First-principles data

According to HSE, NaLi2Cu3O6 (C2/m) has a theoretical E_gap of 2.45 eV. At the r²SCAN+rVV10 level, CdInBr3 (Pnma) shows a density of 5.27 g/cm³, a formation energy with respect to competing phases of -1 meV per atom and an atomization energy per atom of 2.61 eV atom⁻¹. At the GGA-PBE level, ScMn6Ge6 (P6/mmm) shows a density of 7.31 g/cm³, an atomization energy per atom of 4.14 eV atom⁻¹ and a N(EF) of 0.32 per eV per atom. According to r²SCAN, Zr2Ir2PbBi (P-4m2) has a magnetic moment of 0.00 Bohr magnetons per atom. At the r²SCAN level, LaB3O6 (P21) shows a formation energy per atom of -2.97 eV atom⁻¹. At the r²SCAN+U+V (U and V by linear response) level, Cs2KNiF6 (I4/mmm) (element: Ni) shows a largest atomic magnetic moment from r²SCAN+U+V of 0.92 Bohr magnetons. According to HSE, NiMnTeO6 (P42nm) has an atomic volume of 10.2 Å³/atom. At the r²SCAN level, Ti2Ni5Pt (C2/m) shows an atomic volume of 12.1 Å³/atom. At the r²SCAN level, CaAu4Cd2 (I4/mmm) shows a modulus of rigidity of 26 GPa and a modulus of elasticity of 71 GPa. When KCuCl3 (P21/c) is measured, the volume is 24.06 Å³/atom (diffraction). According to GGA-PBE, KCuCl3 (P21/c) has an atomic volume of 28.7 Å³/atom. At the r²SCAN+U level, V5O6 (P-1) shows a theoretical minimum vertical gap between the valence and conduction bands of 0.45 eV. According to r²SCAN+rVV10, CsRh2Sb2 (I4/mmm) has a formation energy per atom of -0.57 eV atom⁻¹. According to r²SCAN, Na2FeO3 (Cmcm) has a largest atom-resolved magnetic moment of 2.70 Bohr magnetons, a volume magnetization μ0M of 0.00 T and an energy of the lowest non-ferromagnetic order relative to the ferromagnetic state of -48 meV per magnetic atom. At the r²SCAN+rVV10 level, BaPd2S4 (P21/m) shows an atomic volume of 22.0 Å³/atom. According to r²SCAN, Ba2TiVO6 (P4/mmm) has a density of 6.25 g/cm³, a formation energy with respect to competing phases of 48 meV per atom, an atomization energy per atom of 6.22 eV atom⁻¹ and a N(EF) of 0.16 per eV per atom. At the r²SCAN level, NaGa2H7 (P21/c) shows a formation energy per atom of -0.04 eV atom⁻¹. According to r²SCAN, BaRuH8 (Cmcm) has a formation energy per atom of -0.30 eV atom⁻¹. According to r²SCAN, U4Ru7Ge6 (Im-3m) has a density of 12.00 g/cm³, a formation energy with respect to competing phases of -46 meV per atom, an atomization energy per atom of 5.83 eV atom⁻¹ and a N(EF) of 1.12 per eV per atom. At the GGA-PBE level, MgOH3F3 (R3c) shows a density of 2.50 g/cm³, a formation energy with respect to competing phases of 56 meV per atom and an atomization energy per atom of 3.95 eV atom⁻¹. At the r²SCAN level, La2AsTe (R-3m) (without spin polarization) shows a modulus of rigidity of 35 GPa and a modulus of elasticity of 90 GPa. According to r²SCANh, CaN2 (I4/mmm) has a theoretical E_gap of 0.74 eV. At the r²SCAN level, RbOH·3H2O (Cm) shows a formation energy per atom of -1.15 eV atom⁻¹. According to r²SCAN, GdOs3B (P63/mmc) has a density of 15.94 g/cm³, a formation energy with respect to competing phases of 413 meV per atom, an atomization energy per atom of 6.83 eV atom⁻¹ and a N(EF) of 0.85 per eV per atom. At the r²SCANh level, Ac2SeF4 (R3m) shows a theoretical E_gap of 4.56 eV. According to GGA-PBE, Cs2Mn3S4 (Ibam) has a formation energy per atom of -0.95 eV atom⁻¹. According to r²SCAN+rVV10, Gd5Cu10Ge3Si7 (I4mm) (remark: the magnetic order is undecided) has a magnetic moment of 1.41 Bohr magnetons per atom. At the RPBE level, Cs2LiScBr6 (Fm-3m) (compare: structure) shows a GGA-RPBE energy gap of 3.03 eV. According to r²SCAN, Li2Ti2O5 (Imma) (without spin polarization) has a formation energy per atom of -2.92 eV atom⁻¹. According to r²SCAN, HfReB4 (Cmmm) has an atomic volume of 9.6 Å³/atom. According to r²SCAN, Ra4SrUO8 (P-1) has a magnetic moment of 0.00 Bohr magnetons per atom. According to r²SCAN+U, SrMn2O3 (Immm) has a theoretical minimum vertical gap between the valence and conduction bands of 2.13 eV. At the r²SCAN+U level, CrCl2F (Immm) shows an atomic volume of 19.9 Å³/atom.